Calculated properties

crystal; space group; expt.; theory; remark; result
HfTiOs2; Fm-3m, No. 225; -; GGA-PBEsol; -; "e-ph-limited resistivity at room temperature, minimised over current direction 5.21 micro-ohm cm; maximum-to-minimum directional resistivity ratio 1.00; resistivity due to phonon scattering at 77 K, calculated with Ziman's formula 0.68 micro-ohm cm; temperature coefficient of resistivity (TCR) due to electron-phonon scattering at room temperature 0.37 % per K; Drude relaxation time at room temperature 76.8 fs; unscreened plasma energy ħω_p calculated with the PBEsol functional 3.49 eV"
K4ZnBi2; R-3m, No. 166; -; r2SCAN+rVV10; -; ν_NQR of the highest-frequency ²⁰⁹Bi line 49.56 MHz
LiWO3(OH)·H2O; P1; -; r2SCAN+rVV10; -; "calculated density 4.83 g/cm3; cohesion energy 4.89 eV per atom"
Na2Ca5I12; P-1; -; Boltzmann equation in r2SCAN; -; "fractional contribution of intermode tunnelling to κph at room temperature from the phonon Boltzmann equation in r2SCAN 26 %; isotropic average of the lattice thermal conductivity at room temperature at the r2SCAN level 0.45 W/(m·K); ratio of maximum to minimum directional lattice thermal conductivity at room temperature from the Boltzmann transport equation with the r2SCAN functional 2.56; worst-direction phonon thermal conductivity kph at room temperature (Boltzmann transport, r2SCAN) 0.24 W/(m·K); mean phonon Γ/ω at room temperature (r2SCAN BTE) 5.7 %"
Rb3TmU3O12; R-3m, No. 166; -; r2SCAN meta-GGA; 4f levels left out; calculated minimum direct energy gap 2.26 eV
SrCaSn2O6; R3, No. 146; -; a calculation of effective masses (r2SCAN on HSE06's structure, without spin-orbit coupling); -; "minimum eigenvalue of the hole effective-mass tensor 3.28 mₑ; mh* along the heaviest direction 5.86 mₑ; energy separation to the next band at the valence band maximum 0.22 eV; minimum interband spacing to the next-higher band over near-edge electron states 3.39 eV; minimum energy spacing between the highest and second-highest valence bands near the band edge 0.02 eV"
Ca5Zn3; I4/mcm, No. 140; -; r2SCAN+rVV10; -; heat of formation -0.18 eV per atom
As8O11; P-1, No. 2; -; r2SCAN meta-GGA; -; heat of formation -1.18 eV per atom
LuSbTe; P4/nmm, No. 129; -; GGA-PBEsol; -; magnetization M 0.00 μ_B/atom
KNa(NO2)2; P-1, No. 2; -; GGA-PBEsol; -; bulk modulus K 21 GPa
ScAl2C2; P-3m1, No. 164; -; PBEsol, at 300 K with vibrations; -; finite-temperature volume V at room temperature (DFT-PBEsol, vibrations included) 11.63 Å³ per atom
EuRu4P12; Im-3, No. 204; -; PBEsol, quasi-harmonic to first order; -; "average linear thermal expansion coefficient at room temperature (PBEsol) 6.5 10⁻⁶/K; average αL (PBEsol, 300–1000 K) 7.5 10⁻⁶/K; mode-averaged Grüneisen parameter at room temperature calculated with the PBEsol functional 1.44; (∂P/∂T)_V at room temperature from PBEsol 3.36 MPa/K"
Th2C2N; C2/m; -; anisotropic Eliashberg theory in PBEsol; -; superconducting critical temperature Tc (anisotropic Migdal–Eliashberg) 0.9 K
B2 NaCl; Pm-3m; -; r2SCAN meta-GGA; -; magnetization M 0.00 μ_B/atom
YP12I3; P-1, No. 2; -; r2SCAN+rVV10; -; volume per atom 25.4 Å³ per atom
TlBiO2; P4mm, No. 99; -; HSE06 hybrid DFT; -; magnetization M 0.00 μ_B/atom
NaCa(BF4)3; P312, No. 149; -; r2SCAN+rVV10; -; "lowest zone-center optical phonon frequency 20 cm^-1; maximum phonon frequency ω_max at Γ (with NAC) 1210 cm^-1"
Na2Sr2Ti4VSi2O16(PO4); Pc, No. 7; -; r2SCAN meta-GGA; -; "hydrostatic piezoelectric coefficient dh 7.8 pC/N; largest shear piezoelectric strain constant 13.0 pC/N; highest piezoelectric coupling k² for thickness-shear vibration 4.9 %"
Ca3SnSe4; Pm-3m, No. 221; -; r2SCAN+rVV10; -; electron effective mass 0.19 mₑ
Cs2MgMnCl6; Fm-3m, No. 225; -; r2SCAN+rVV10; -; magnetization M 0.00 μ_B/atom
InSb2S4I; C2/m, No. 12; -; r2SCAN+rVV10; -; heat of formation -0.47 eV per atom
NaAuPb; Imm2; -; r2SCAN meta-GGA; -; "formation energy ΔEcp relative to the most competing phases 12 meV atom⁻¹; D(EF) 0.28 per eV per atom"
PbBiO2Cl; Cmcm, No. 63; volume 19.49 Å³/atom (diffraction); HSE06 hybrid DFT; -; volume per atom 19.9 Å³ per atom
BaSc2Si3O10; P2_1/m, No. 11; -; r2SCAN, of the electrons alone, at long wavelengths; -; "refractive index 1.801; refractive index anisotropy (Δn) 0.046"